[DFT (PBE)] KNaMg2As2 (P4mm), +3% biaxial strain in the (100) plane: V/N = 27.0 Å^3/atom
[DFT (PBE)] SrFe2Si9 (C2/c): V/N = 16.2 Å^3/atom
[SevenNet-l3i5 (machine-learned potential)] PtAgCuAl (Pmmm), +1.6% uniaxial deformation along [010]: V/N = 14.8 Å^3/atom
[MACE-MPA-0 (machine-learned potential)] CdMg3O4 (P3m1): V/N = 13.3 Å^3/atom
[DFT (PBEsol)] CoCuAl3 (I4mm), +2% biaxial strain in the (001) plane: V/N = 13.0 Å^3/atom
[DFT-LDA] BaSrTiSnO6 (Pmmm), biaxially strained by +2.4% in the (100) plane: V/N = 13.1 Å^3/atom
[r2SCAN meta-GGA] NaSr2AsCl2 (P-6m2): V/N = 29.7 Å^3/atom
[PW91] WHfO4 (Cmmm), at a pressure of 8 GPa: V/N = 11.8 Å^3/atom
[r2SCAN meta-GGA] IrCu2Al3 (Fmm2), at 6 GPa: V/N = 13.2 Å^3/atom
[rev-vdW-DF2] MnCl2 (Fm-3m) (remark: not the ground state): V/N = 20.8 Å^3/atom
[WC] cubic perovskite barium germanate, initialized in Pm-3m symmetry: V/N = 12.3 Å^3/atom
[DFT (PBEsol)] TiMoNi4 (F-43m): V/N = 12.0 Å^3/atom
[rev-vdW-DF2] TiZr2Se6 (R-3): V/N = 23.9 Å^3/atom
[DFT (PBE)] W3TlO9 (P6mm): V/N = 14.3 Å^3/atom
[r2SCAN meta-GGA] aluminum, biaxially strained by +2% in the (001) plane: V/N = 16.3 Å^3/atom; vs lab value: unstrained Al (Fm-3m): volume 16.60 Å³/atom (diffraction)
[MACE-MPA-0 (machine-learned potential)] lanthanum lutetium oxide (P21/m), biaxially strained by -1% in the (001) plane: V/N = 14.5 Å^3/atom